Simulation summary

InBNSb (space group Cm, #8), under 0.5 GPa
functional: LDA
volume: 17.3 Å³/atom

CaHgSnSe3 (space group P-6)
functional: PBEsol
remark: doubtful: it relaxed to a cell whose proportions differ from the given one's by over 8%
formation energy: -0.59 eV/atom

LaNaTi2O6 (space group P4/mmm, #123)
functional: PBE
volume: 11.9 Å³/atom

Er2FeGa8 (space group P4/mmm, #123)
functional: PBE
formation energy: -0.43 eV/atom

Ca2OsGaO6 (space group Fm-3m, #225)
functional: MACE-MPA-0 (machine-learned potential)
remark: not the ground state
shear modulus (Hill average): 61.41 GPa
Young's modulus (Hill average): 163.8 GPa
elastic constant C11: 258.9 GPa
elastic constant C12: 116.8 GPa
elastic constant C44: 55.73 GPa
Poisson's ratio (Hill average): 0.334

zinc-blende ZnS (space group F-43m), +3% biaxial strain in the (001) plane
functional: PBE+D3(BJ)
calculated band gap: 1.95 eV
lab value: unstrained ZnS (sphalerite, F-43m): band gap = 3.6 eV

GaBNP (space group P3m1, #156)
functional: PBE+D3(BJ)
volume: 13.9 Å³/atom

tetragonal zirconium oxysulfide (space group P4/nmm, #129), +3% strain applied along the [110] axis
functional: PBEsol
remark: doubtful
static dielectric constant: 22.7

NbWSi4 (space group C2/m, #12), +1.5% strain applied along the [010] axis
functional: PBE
volume: 14.3 Å³/atom

FePtPd2 (space group Fm-3m)
functional: MACE-MPA-0 (machine-learned potential)
remark: without LO-TO splitting
highest zone-center phonon frequency: 166 cm-1

Ga3AlN4 (space group Cm, #8), ordered Cm structure with 33% unlike-atom pairs
functional: revPBE
calculated smallest direct gap: 2.220 eV
lab value: Ga3AlN4 (alloy, P63mc): band gap = 3.95 eV (film, 106 nm, 300 K, spectroscopic ellipsometry)

ZrSiGe2 (space group P3m1, #156)
functional: PET-OMat-S (machine-learned potential)
formation energy: 0.25 eV/atom

TiAl2 (space group Cmmm, #65), shear strain of +3.6% between the [010] and [100] directions
functional: EAM (force field)
energy relative to the unstrained cell: 5.438 meV/atom
shear stress: 2.902 GPa

Ga2PAs (space group P3m1, #156), keeping the In2PAs lattice
functional: GFN1-xTB (tight binding)
shear modulus (Hill average): 25.85 GPa
Young's modulus (Hill average): 59.19 GPa
elastic constant C11: 65.31 GPa
elastic constant C12: 13.03 GPa
elastic constant C13: 6.75 GPa
elastic constant C33: 66.55 GPa

SnO, sheet, -3% uniaxial strain along a shortest lattice vector
functional: r2SCAN
electron affinity: 2.37 eV

Y2CO (space group R-3m, #166)
functional: TPSS
remark: doubtful
density of states within about 0.2 eV of the Fermi level: 0.127 states/eV per atom

Ti3Hf2C2N3 (space group R3m), +1.2% biaxial strain in the (0001) plane
functional: PBE
volume: 11.0 Å³/atom

TaW2N3 (space group I4/mmm, #139)
functional: PBEsol
volume: 10.5 Å³/atom

CoZnO2 (space group R-3m), started as C2/m
functional: LDA
density of states within about 0.2 eV of the Fermi level: 0.663 states/eV per atom
mean Fermi velocity: 1.419 10⁵ m/s
spin polarisation near the Fermi level: -96.96 %
largest spin moment on one atom: 2.514 μB

HgGaAl4Se8 (space group F-43m, #216)
functional: PET-OMat-S (machine-learned potential)
volume: 23.5 Å³/atom

KPdS6I (space group P312)
functional: PBEsol
volume: 26.7 Å³/atom

CsCl-type ZrRu
functional: revPBE
remark: without LO-TO splitting
highest zone-center phonon frequency: 184 cm-1

Sc2Ru3Co3C2 (space group P-4m2, #115)
functional: PET-OMat-S (machine-learned potential)
lowest optical phonon at the zone centre (negative if imaginary): 107.5 cm⁻¹

3C-SiC (space group F-43m), -1.2% uniaxial strain along [001]
functional: LDA
lowest optical phonon at the zone centre (negative if imaginary): 801.6 cm⁻¹

CoSi (space group P63/mmc)
functional: SevenNet-l3i5 (machine-learned potential)
volume: 12.6 Å³/atom

Cs3K2Cl5 (space group P4/mmm, #123), keeping the Cs3Rb2Cl5 lattice
functional: PBE
mean distance to the nearest neighbour: 3.543 Å
mean distance from the K site to its 8 nearest neighbours: 3.486 Å

W3Mo2 (space group C2/m, #12), +1.6% biaxial strain parallel to (001)
functional: vdW-DF-cx
density of states within about 0.2 eV of the Fermi level: 0.543 states/eV per atom

Na3WN3 (space group Cc)
functional: PBEsol
mean electron effective mass: 0.81 m_e

Ga2SeS (space group P-6m2), -1.2% biaxial strain in the (0001) plane
functional: GLLB-SC
hole mass (harmonic mean over directions): 0.450 m_e

Sn2SiGeO8 (space group Pmmm, #47)
functional: AM05
calculated band gap: 0.47 eV

magnesium tin nitride (MgSnN2) (space group R3m, #160)
functional: PBE
density: 4.907 g/cm³
mean distance to the nearest neighbour: 2.065 Å
lattice constant a: 3.439 Å
lattice constant c: 16.96 Å
mean distance from the Sn site to its first shell of neighbours: 2.010 Å

Nb2Mo2S5Se3 (space group P3m1), +0.8% biaxial strain in the (0001) plane
functional: r2SCAN+D3(BJ)
remark: doubtful
density of states within about 0.4 eV of the Fermi level: 0.359 states/eV per atom